According to HSE06@PBE, wurtzite ZnO [P63mc] has a calculated smallest direct gap of 2.449 eV. When it is measured, the band gap is 3.2 eV (wurtzite).
At the revPBE+D3(BJ) level, monoclinic In [C2/m] shows a density of states within about 0.4 eV of the Fermi level of 0.467 states/eV per atom.
At the PET-OMat-S (machine-learned potential) level, orthorhombic Pb4SnGe5 [Imm2] (remark: without LO-TO splitting) shows a highest zone-center phonon of 196 cm⁻¹.
According to GGA-PBEsol, a two-dimensional crystal of W2Se3O (remark: doubtful) has an electron affinity of 3.3 eV.
At the GFN1-xTB (tight binding) level, W4S3Se5 [P3m1] (+1.5% uniaxial strain along [0001]) shows a volume of 18 Å³ per atom.
At the LDA level, monoclinic GaCuZn4O6 [P2/m] shows a formation energy of -1.6 eV per atom.
According to GGA-PBEsol, tetragonal Co2Cr [I4/mmm] has a formation energy of 0.1 eV per atom.
According to GGA-PBE, rhombohedral B3Al2Sb5 [R3m] (external pressure of 1.5 GPa) has a lattice constant a of 3.942 Å, a lattice constant c of 49.95 Å, a density of 5.151 g/cm³, a mean distance to the nearest neighbour of 2.360 Å and a mean distance from the B site to its 4 nearest neighbours of 2.359 Å.
At the GGA-PBEsol level, tetragonal Ga5In2N7 [I-4m2] (biaxial ε_∥ = +1.6%, (001) plane) shows a calculated smallest direct gap of 0.727 eV.
At the GFN1-xTB (tight binding) level, rutile TiO2 (biaxial ε_∥ = +2.4%, (100) plane) shows a volume of 9 Å³ per atom. When unstrained TiO2 (P42/mnm) is measured, the volume is 10.41 Å³/atom (diffraction).
At the GGA-PBEsol level, stannite SnMnCu2S4 shows a density of states within about 0.2 eV of the Fermi level of 0.107 states/eV per atom, a spin polarisation near the Fermi level of 18.15 % and a largest spin moment on one atom of 4.625 μB. As measured, it has an ordered moment of 4.28 μB (single crystal, for Mn, 2 K, single-crystal neutron diffraction).
According to GGA-PBEsol, CdNi2SiO6 [P-3m1] has a volume of 10 Å³ per atom.
According to rSCAN, cubic MoNaS3 [Pm-3m] (external pressure of 1.5 GPa) has a volume of 21 Å³ per atom.
At the optB88-vdW level, hexagonal Fe6NbGe6 [P6/mmm] shows a density of states within about 0.4 eV of the Fermi level of 0.952 states/eV per atom, a spin polarisation near the Fermi level of -25.64 % and a largest spin moment on one atom of 1.835 μB. Experimentally, it has an ordered moment of 2.05 μB (for Fe, 2 K, powder neutron diffraction).
At the PET-OMAD-S (machine-learned potential) level, orthorhombic PtIr3 [Cmmm] (under uniaxial strain of +0.8% in the [100] direction) shows an energy relative to the unstrained cell of 1.295 meV/atom and a uniaxial stress, positive in tension of 3.634 GPa.
At the PBE0@PBE level, rhombohedral AlB5N6 [R32] (biaxial ε_∥ = -2%, (0001) plane) shows a calculated smallest direct gap of 6.081 eV.
At the GGA-PBE level, hexagonal SnPbNa2 [P63/mmc] (remark: doubtful) shows a density of states within about 0.2 eV of the Fermi level of 0.375 states/eV per atom.
At the HSE06@PBE level, monoclinic SnCdO2 [Pm] shows a calculated band gap of 0.8 eV.
At the r²SCAN level, orthorhombic YB3O6 [Ibam] (biaxial ε_∥ = +2.4%, (100) plane) shows an electron effective mass of 1.08 electron masses.
According to GGA-PBE, TiSiO4 [Cmmm] (+1% biaxial strain in the (010) plane) has a longest distance from Ti to its first shell of neighbours of 2.018 Å and a strain normal to the (010) plane of -0.177 %.
According to revPBE+D3(BJ), tetragonal HgCd2SeTe2 [I-4m2] has a lowest optical phonon at the zone centre (negative if imaginary) of 11.91 cm⁻¹.
According to GGA-PBE, monoclinic NbTaN [Cm] (biaxial ε_∥ = +3%, (001) plane) has a calculated band gap of 0.0 eV.
According to MACE-MPA-0 (machine-learned potential), Hg5Se4Te [I-4m2] (+2% uniaxial strain along [001]) has a lowest optical phonon at the zone centre (negative if imaginary) of 19.78 cm⁻¹.
According to r²SCAN+rVV10, orthorhombic Sn8AuPd [C222] (remark: doubtful: it includes the strain energy of another functional's geometry) has a formation energy of -0.1 eV per atom.
At the LDA level, tetragonal ZnMgO2 [I-42d] shows an energy relative to the Cmmm order of -3.590 meV/atom.
According to GGA-PBE, AgAlSSe [R3m] (-3% biaxial strain in the (0001) plane) has a volume of 23 Å³ per atom.
At the rSCAN level, HfTa3NbC5 [Imm2] shows a density of states within about 0.2 eV of the Fermi level of 0.273 states/eV per atom.
According to RPBE, matlockite (PbFCl) [P4/nmm] (biaxial ε_∥ = -1.5%, (001) plane) has an electron effective mass of 0.48 electron masses.
At the vdW-DF-cx level, trigonal MoWTaS6 [P3m1] (biaxial ε_∥ = -1.5%, (0001) plane) shows a calculated band gap of 0.0 eV.
At the RPBE level, tetragonal Sb2O5 [I4/mmm] shows a density of states within about 0.2 eV of the Fermi level of 0.316 states/eV per atom.
At the GGA-PBE level, ZrWMo2Se2Te6 [Pm] (at 8 GPa) shows a calculated band gap of 0.0 eV.
At the r²SCAN level, Fe2GeSi [P-6m2] shows a density of states within about 0.4 eV of the Fermi level of 0.602 states/eV per atom, a spin polarisation near the Fermi level of -10.48 % and a largest spin moment on one atom of 1.890 μB.